Computed values

## PbSi4Ge5 in I-4m2, -2% biaxial strain parallel to (001)
DFT (r2SCAN) results
lattice constant a: 3.930 Å
lattice constant c: 29.11 Å
density: 5.043 g/cm³
mean distance to the nearest neighbour: 2.421 Å
shortest distance from Si to its first shell of neighbours: 2.387 Å
longest distance from Si to its first shell of neighbours: 2.408 Å

## TaWCN in Pmm2, -1% biaxial strain parallel to (001)
DFT-PBEsol results
lattice constant a: 2.819 Å
lattice constant b: 2.891 Å
lattice constant c: 5.082 Å
density: 15.66 g/cm³
mean distance to the nearest neighbour: 2.189 Å
shortest distance from Ta to its first shell of neighbours: 2.194 Å

## rutile TiO2 in P42/mnm, -3% biaxial strain in the (110) plane
DFT (LDA) results
lattice constant a: 4.513 Å
lattice constant c: 2.835 Å
density: 4.597 g/cm³
mean distance to the nearest neighbour: 1.894 Å
shortest distance from O to its first shell of neighbours: 1.880 Å
longest distance from O to its first shell of neighbours: 1.964 Å
observed: unstrained TiO2 (rutile, P42/mnm): density = 4260 kg/m³, or 4.26 g/cm³ (298 K); unstrained TiO2 (tP6, P42/mnm): a = 4.59 Å

## Pb2ZrTiO6 in Pmm2
DFT-PBE results
lattice constant a: 4.034 Å
lattice constant b: 7.987 Å
lattice constant c: 4.452 Å
density: 7.519 g/cm³
mean distance to the nearest neighbour: 2.044 Å
shortest distance from Pb to another atom: 2.488 Å

## L10 NiFe in P4/mmm, at 5 GPa
DFT-PBEsol results
lattice constant a: 2.447 Å
lattice constant c: 3.513 Å
density: 9.038 g/cm³
mean distance to the nearest neighbour: 2.447 Å
shortest distance from Ni to its first shell of neighbours: 2.447 Å
longest distance from Ni to its first shell of neighbours: 2.466 Å
observed: NiFe (tetrataenite, P4/mmm) at ambient pressure: a = 2.533, c = 3.582 Å (X-ray diffraction), density = 8.28 g/cm³

## GeTiO3 in Amm2
DFT (r2SCAN) results
lattice constant a: 3.769 Å
lattice constant b: 5.537 Å
lattice constant c: 5.831 Å
density: 4.598 g/cm³
mean distance to the nearest neighbour: 1.846 Å

## CdSnSiGeO7 in P1, ε_[010] = +1.2%, uniaxial
DFT (r2SCAN) results
lattice constant a: 4.738 Å
lattice constant b: 5.552 Å
lattice constant c: 5.506 Å
density: 5.347 g/cm³
mean distance to the nearest neighbour: 1.759 Å
shortest distance from O to its first shell of neighbours: 1.612 Å

## ScGe2SbTe5 in P3m1, -1.5% biaxial strain parallel to (0001)
rev-vdW-DF2 results
lattice constant a: 4.150 Å
lattice constant c: 17.27 Å
density: 6.123 g/cm³
mean distance to the nearest neighbour: 2.916 Å
shortest distance from Te to its first shell of neighbours: 2.874 Å
longest distance from Te to its first shell of neighbours: 3.256 Å

## LaMn2Ge2 in I4/mmm
DFT-PBE results
lattice constant a: 4.056 Å
lattice constant c: 11.13 Å
density: 7.150 g/cm³
mean distance to the nearest neighbour: 2.597 Å
shortest distance from La to its first shell of neighbours: 3.197 Å
longest distance from La to its first shell of neighbours: 3.442 Å
observed: a = 4.19, c = 10.95 Å (single crystal, X-ray diffraction)

## EuCd2P2 in P-3m1, at 6 GPa
DFT-PBEsol results
lattice constant a: 4.190 Å
lattice constant c: 6.693 Å
density: 7.158 g/cm³
mean distance to the nearest neighbour: 2.625 Å
mean distance from the Eu site to its 6 nearest neighbours: 2.887 Å
observed: EuCd2P2 (P-3m1) at ambient pressure: a = 4.324, c = 7.179 Å (powder X-ray diffraction)

## CoNiGe2 in Pmn21, -2% biaxial strain in the (001) plane
DFT-PBE results
lattice constant a: 3.338 Å
lattice constant b: 5.211 Å
lattice constant c: 6.090 Å
density: 8.242 g/cm³
mean distance to the nearest neighbour: 2.334 Å
shortest distance from Ni to its first shell of neighbours: 2.321 Å

## AlB7N8 in Imm2, at 3 GPa
PBE+D3(BJ) results
lattice constant a: 2.569 Å
lattice constant b: 24.28 Å
lattice constant c: 4.519 Å
density: 2.529 g/cm³
mean distance to the nearest neighbour: 1.473 Å
shortest distance from B to its first shell of neighbours: 1.328 Å

## KBiHf2O6 in Amm2, +4.5% biaxial strain parallel to (001)
DFT-PBE results
lattice constant a: 8.676 Å
lattice constant b: 6.074 Å
lattice constant c: 5.761 Å
density: 7.669 g/cm³
mean distance to the nearest neighbour: 2.165 Å
shortest distance from K to its first shell of neighbours: 2.858 Å

## Sr2ZnS3 in Pnma, +1.2% biaxial strain parallel to (001)
DFT-PBE results
lattice constant a: 8.638 Å
lattice constant b: 4.143 Å
lattice constant c: 16.36 Å
density: 3.821 g/cm³
mean distance to the nearest neighbour: 2.580 Å
shortest distance from S to its first shell of neighbours: 2.337 Å
observed: Sr2ZnS3 (Pnma): a = 8.458, b = 4.069, c = 16.401 Å (powder, on the paper's own axes)

## W8CoNiSi2 in P422, -4.5% biaxial strain parallel to (001)
DFT-PBEsol results
lattice constant a: 5.640 Å
lattice constant c: 5.040 Å
density: 17.03 g/cm³
mean distance to the nearest neighbour: 2.449 Å
shortest distance from Co to its first shell of neighbours: 2.443 Å
longest distance from Co to its first shell of neighbours: 2.520 Å

## GeBiSbSe4 in R3m, -0.75% biaxial strain parallel to (0001)
DFT (LDA) results
lattice constant a: 3.807 Å
lattice constant c: 39.35 Å
density: 7.255 g/cm³
mean distance to the nearest neighbour: 2.744 Å
shortest distance from Se to its first shell of neighbours: 2.638 Å
longest distance from Se to its first shell of neighbours: 3.004 Å

## Ge2SeTe in P3m1, ε_[11-20] = -0.75%, uniaxial
DFT-PBEsol results
lattice constant a: 4.040 Å
lattice constant c: 20.32 Å
density: 6.132 g/cm³
mean distance to the nearest neighbour: 2.738 Å
shortest distance from Te to its first shell of neighbours: 2.802 Å
longest distance from Te to its first shell of neighbours: 3.091 Å

## MnB2 in P6/mmm
DFT-PBEsol results
lattice constant a: 2.989 Å
lattice constant c: 2.893 Å
density: 5.678 g/cm³
mean distance to the nearest neighbour: 1.901 Å
shortest distance from Mn to its first shell of neighbours: 2.252 Å
longest distance from Mn to its first shell of neighbours: 2.252 Å
observed: a = 3.005, c = 3.038 Å (diffraction), density = 5.3 g/cm³ (hexagonal, 298 K)

## NiAs-type IrSn in P6_3/mmc, ε_[1-100] = +4.5%, uniaxial
DFT-PBE results
lattice constant a: 4.144 Å
lattice constant c: 5.626 Å
density: 12.83 g/cm³
mean distance to the nearest neighbour: 2.734 Å
shortest distance from Sn to its first shell of neighbours: 2.734 Å
longest distance from Sn to its first shell of neighbours: 2.750 Å
observed: unstrained IrSn (NiAs type, P63/mmc): a = 3.99 Å

## SrCaGaTaO6 in I-4
DFT (r2SCAN) results
lattice constant a: 5.496 Å
lattice constant c: 7.925 Å
density: 6.580 g/cm³
mean distance to the nearest neighbour: 2.090 Å
shortest distance from O to its first shell of neighbours: 1.981 Å
longest distance from O to its first shell of neighbours: 1.982 Å

## cubic AgNbO3
DFT-PBEsol results
lattice constant a: 3.943 Å
density: 6.739 g/cm³
mean distance to the nearest neighbour: 2.135 Å
observed: a = 3.96 Å (cubic Pm-3m, 903 K); AgNbO3 (phase not stated): density = 6.8 g/cm³ (theoretical (X-ray) density)

## Bi3SbTe6, 2D sheet
DFT-PBEsol results
lattice constant a: 4.314 Å
lattice constant b: 7.493 Å
mean distance to the nearest neighbour: 3.043 Å
height between the outermost atoms: 7.489 Å
shortest distance from Sb to its first shell of neighbours: 2.952 Å
longest distance from Sb to its first shell of neighbours: 3.190 Å

## Pt4GeSi3 in Pm
DFT-PBEsol results
lattice constant a: 5.637 Å
lattice constant b: 3.618 Å
lattice constant c: 5.992 Å
density: 12.74 g/cm³
mean distance to the nearest neighbour: 2.435 Å
β of the conventional cell: 90.13 °

## TiMoN2 in P6_3/mmc, -1% biaxial strain parallel to (0001)
DFT-PBE results
lattice constant a: 2.834 Å
lattice constant c: 11.22 Å
density: 7.316 g/cm³
mean distance to the nearest neighbour: 2.145 Å
shortest distance from N to its first shell of neighbours: 2.135 Å
longest distance from N to its first shell of neighbours: 2.174 Å